First-principles data

Within MACE-MPA-0 (machine-learned potential), RbInSe (Cmcm) (+2% uniaxial strain along [010], other dimensions held) (remark: without LO-TO splitting) is found to have a highest zone-center phonon of 160 cm-1.

La₂NiCuC (P4/mmm) was studied in PET-OMat-S (machine-learned potential), where its elastic constant C44 equals 25.21 GPa, its Poisson's ratio (Hill average) equals 0.309, its longitudinal speed of sound in a polycrystal equals 4.521 km/s, its transverse speed of sound in a polycrystal equals 2.377 km/s and its elastic Debye temperature equals 288.8 K.

Within rev-vdW-DF2, CdZnSSe (P6̄m2) is found to have a lowest optical phonon at the zone centre (negative if imaginary) of 33.23 cm⁻¹.

Within r2SCAN-L, Pd2B (Pnnm) (-1.2% biaxial strain in the (100) plane) is found to have a volume of 12.9 Å³/atom. As measured, unstrained Pd2B (Pnnm) has a volume of 12.47 Å³/atom (diffraction).

BaTa₂S₆ (P3̄1m) was studied in HSE06, where its theoretical smallest direct gap equals 2.362 eV.

MnPd₈ (I4/mmm) was studied in MACE-MPA-0 (machine-learned potential), where its lowest optical phonon at the zone centre (negative if imaginary) equals 100.0 cm⁻¹.

rhenium ditelluride (P6̄m2) was studied in HSE06, where its density of states within about 0.2 eV of the Fermi level equals 0.475 states/eV per atom.

Within HSE06, Zn₃SSe₂ (I4̄m2) (+2.4% biaxial strain in the (001) plane, other dimensions held) is found to have a theoretical band gap of 2.46 eV.

Within PBEsol, Sr3NbSn2O9 (P-3m1) is found to have a density of states within about 0.4 eV of the Fermi level of 0.425 states/eV per atom.

Sc₂ZrMg (Pmm2) was studied in HSE06, where its density of states within about 0.2 eV of the Fermi level equals 0.944 states/eV per atom and its mean Fermi velocity equals 2.481 10⁵ m/s.

Within SOGGA, Zr₂TiNi (P4/mmm) (remark: without LO-TO splitting) is found to have a highest zone-center phonon of 254 cm-1.

Nb2TaMo (Fm-3m) was studied in optB86b-vdW, where its volume equals 17.2 Å³/atom.

Within PBEsol, LuScNb₂O₈ (I4̄m2) is found to have a formation energy of -3.02 eV/atom.

PbGe2Si5 (P3m1) was studied in PBEsol, where its bulk modulus equals 72 GPa.

LaGa₂Al₂ (I4/mmm) was studied in PET-MAD-S 1.6 (machine-learned potential), where its volume equals 20.0 Å³/atom.

hafnium titanate (I4₁md) (+3.6% uniaxial strain along [001]) was studied in DD-PBE0+SOC, where its theoretical band gap equals 3.99 eV. In experiments on HfTiO4 (orthorhombic, Pbcn), the optical gap is 3.42 eV (film, annealed, indirect allowed transition, XPS Hf:Ti 0.38:0.62, optical absorption).